| Formula | Symmetry | Case | experiment | Method | Remark | Highest-frequency Γ mode without LO–TO splitting [1/cm] |
|---|---|---|---|---|---|---|
| rhombohedral SrHfO3 | R3m, #160 | - | - | SevenNet-l3i5 (machine-learned potential) | without LO-TO splitting | 559 |
| HfV3O8 | C2/m | - | - | PET-OMat-S (machine-learned potential) | without LO-TO splitting | 774 |
| SnSiC2 | P3m1 | -0.75% biaxial strain in the (0001) plane | - | DFT (PBEsol) | without LO-TO splitting | 801 |
| CsAu3Se2 | P-3m1 | - | - | RPBE | without LO-TO splitting | 232 |
| rhombohedral Fe5Co3Pt2 | R-3m, #166 | - | - | EAM (force field) | without LO-TO splitting | 294 |
| NbTaC2 | R-3m | - | - | PET-OMAD-S (machine-learned potential) | without LO-TO splitting | 680 |
| rutile MgF2 | - | (001) plane strained biaxially by +1% | unstrained MgF2 (rutile, P42/mnm): highest zone-centre phonon 511.2 cm⁻¹ (single crystal, 300 K, Raman spectroscopy) | DFT (PBEsol) | without LO-TO splitting | 494 |
| rhombohedral SbAlPAs | R3m, #160 | - | - | PET-OMat-S (machine-learned potential) | without LO-TO splitting | 462 |
| monoclinic NiP2 | C2/c, #15 | +1.6% (100) biaxial strain, out-of-plane dimension fixed | - | MACE-MPA-0+D3(BJ) (machine-learned potential) | without LO-TO splitting | 364 |
| tetragonal Nb2RuCu | P4mm, #99 | - | - | PET-OMat-S (machine-learned potential) | without LO-TO splitting | 232 |
| monoclinic HfZrO4 | C2/m, #12 | - | - | DFT (PBE) | without LO-TO splitting | 748 |
| hexagonal Ti2Ga | P6_3/mmc, #194 | at p = 5 GPa | - | DFT-LDA | without LO-TO splitting | 322 |